According to PBEsol, Rb2Au2HfS4 (space group C222) has a lowest zone-centre optic mode frequency (negative when imaginary) of 16.72 1/cm.
At the vdW-DF-cx level, HfRhPtIn (space group I-4m2) shows a DOS within ~0.2 eV of EF of 0.359 states/eV per atom and an average Fermi velocity of 2.689 10⁵ m/s.
According to rev-vdW-DF2, Y2C electride (space group R-3m) has a lowest zone-centre optic mode frequency (negative when imaginary) of 128.7 1/cm.
According to AFQMC, cubic ZnTe has a volume of 28.2 Å3/atom. Experimentally, it has a volume of 28.08 Å³/atom (diffraction).
At the PBEsol level, Cd1 O3 Zr1 (space group Pnma, orthorhombic) shows a bulk modulus B0 of 178 GPa.
According to r2SCAN, Al1 Ir1 Ru1 Ta1 (space group Pmmm, orthorhombic) has a DOS within ~0.2 eV of EF of 0.443 states/eV per atom, an average Fermi velocity of 5.132 10⁵ m/s, an intraband plasma frequency ωp (isotropic average) of 4.850 eV and a direction-averaged resistivity scaling figure of merit (ρ0λ) of 12.32 10⁻¹⁶ Ω m².
At the rev-vdW-DF2 level, In2Si2S3O3 (space group P1) (-1% uniaxial strain along [001]) shows a theoretical E_gap of 1.61 eV.
At the PBEsol level, HfNi6Ge (space group P-6m2) shows a theoretical E_gap of 0.00 eV.
According to HSE06+D3(BJ), C2 Cl4 S2 (space group P2_1/c, monoclinic) (pressurized to 6 GPa) has a theoretical minimum direct band gap of 4.001 eV.
At the HSE06 level, Cd1 Cl2 F2 Rb2 (space group I4/mmm, tetragonal) (pressurized to 3 GPa) (remark: without LO-TO splitting) shows a highest optical phonon frequency at Γ of 353 1/cm.
At the PBEsol+DMFT level, As1 Pd1 Rh1 (space group P4/nmm, tetragonal) shows a largest paramagnetic-state d-shell local moment at long times of 0.028 Bohr magnetons, a largest instantaneous d-shell moment m_inst of 1.204 Bohr magnetons and a quasiparticle mass enhancement 1/Z of 1.066.
According to PBEsol, Fe2 Pd1 Pt5 (space group I4/mmm, tetragonal) (remark: not the ground state; without LO-TO splitting) has a highest optical phonon frequency at Γ of 236 1/cm.